Computed values

HSE06 run on Ti₂Sn₃O₁₀ (P4₂/mnm, No. 136) finished: calculated minimum direct band gap = 3.77 eV, calculated energy gap including spin-orbit interaction = 3.77 eV
HSE06 run on ZrSnSe₄ (P2/m, No. 10) finished: calculated minimum direct band gap = 0.93 eV, calculated energy gap including spin-orbit interaction = 0.10 eV
HSE06 run on tetragonal BaC₂ (I4/mmm, No. 139) finished: calculated minimum direct band gap = 3.47 eV
HSE06 run on Ba₄SnS₅ (I4, No. 79) finished: calculated minimum direct band gap = 2.94 eV
r²SCAN run on Mg₂Al₂S₅ (P-3m1, No. 164) finished: calculated minimum direct band gap = 2.78 eV
HSE06 run on CdSnSbP (Cc, No. 9) finished: calculated minimum direct band gap = 0.54 eV, calculated energy gap including spin-orbit interaction = 0.46 eV, density ρ = 5.35 g/cm³, energy above the lowest-energy combination of other phases = 23 meV/atom
HSE06 run on CaCd₂P₂ (P-3m1, No. 164) finished: calculated minimum direct band gap = 1.65 eV, calculated energy gap including spin-orbit interaction = 1.63 eV [measured: band gap 1.58 eV (powder, photoluminescence)]
HSE06 run on SnTe₃O₈ (Ia-3, No. 206) finished: calculated minimum direct band gap = 4.65 eV
HSE06 run on AlTaO4 (C2/m) finished: calculated minimum direct band gap = 6.08 eV
HSE06 run on MgSeO₄ (Pnma, No. 62) finished: calculated minimum direct band gap = 5.68 eV
HSE06 run on LaCoN₃ (C2/m, No. 12) finished: calculated minimum direct band gap = 1.80 eV
HSE06 run on wurtz-stannite Li₂CdSiS₄ finished: calculated minimum direct band gap = 3.90 eV, calculated energy gap including spin-orbit interaction = 3.88 eV [measured: band gap 3.76 eV (orthorhombic)]
HSE06 run on N-Nb₂O₅ finished: calculated minimum direct band gap = 3.61 eV, calculated energy gap including spin-orbit interaction = 3.19 eV, density ρ = 4.51 g/cm³, energy above the lowest-energy combination of other phases = -76 meV/atom [measured: Nb2O5 (orthorhombic, Pbam): band gap 3.5 eV; Nb2O5 (phase not stated): band gap 3.49 eV (approximate), density 4.55 g/cm³]
HSE06+D3 run on KNbSBr₄ (C2, No. 5) finished: calculated minimum direct band gap = 2.66 eV, calculated energy gap including spin-orbit interaction = 2.45 eV, density ρ = 3.97 g/cm³, energy above the lowest-energy combination of other phases = 69 meV/atom
HSE06 run on Ag₂HgSnSeS₃ (Cm, No. 8) finished: calculated minimum direct band gap = 0.78 eV, calculated energy gap including spin-orbit interaction = 0.78 eV
HSE06+D3 run on ZrGeTe₄ (Cmc2₁, No. 36) finished: calculated minimum direct band gap = 0.64 eV, calculated energy gap including spin-orbit interaction = 0.43 eV, density ρ = 6.85 g/cm³, energy above the lowest-energy combination of other phases = -19 meV/atom [measured: band gap 0.5 eV (photoresponse onset)]
HSE06 run on Ba4Fe4O11 (P1) finished: calculated minimum direct band gap = 1.89 eV
PBE0 run on yttrium aluminium monoclinic (Y₄Al₂O₉) finished: calculated minimum direct band gap = 6.82 eV, calculated energy gap including spin-orbit interaction = 6.77 eV, density ρ = 4.53 g/cm³, energy above the lowest-energy combination of other phases = 13 meV/atom [measured: density 4.497 g/cm³ (ceramic, 99.5% dense, spark plasma sintered at 1800 C, Archimedes)]
HSE06 run on K₂PdC₂ (P-3m1, No. 164) finished: calculated minimum direct band gap = 2.31 eV, calculated energy gap including spin-orbit interaction = 2.21 eV, density ρ = 2.86 g/cm³, energy above the lowest-energy combination of other phases = -5 meV/atom [measured: smallest direct gap 2.55 eV (powder, diffuse reflectance), optical gap 2.55 eV (at the absorption edge's inflection point, at an unstated temperature, by diffuse reflectance, on a powder)]
HSE06 run on CsDyMo₂O₈ (P2/c, No. 13) (remark: 4f levels left out) finished: calculated minimum direct band gap = 5.02 eV, calculated energy gap including spin-orbit interaction = 5.01 eV
HSE06 run on LiGe₃SbTe₅ (P1, No. 1) finished: calculated minimum direct band gap = 0.87 eV, calculated energy gap including spin-orbit interaction = 0.56 eV, density ρ = 5.80 g/cm³, energy above the lowest-energy combination of other phases = 31 meV/atom
HSE06 run on BiScSe₃ (Pnma, No. 62) finished: calculated minimum direct band gap = 1.78 eV
HSE06 run on perovskite SrCeO₃ finished: calculated minimum direct band gap = 4.22 eV
HSE06 run on Ba₅MgIr₄O₁₈ (P1, No. 1) finished: calculated minimum direct band gap = 2.20 eV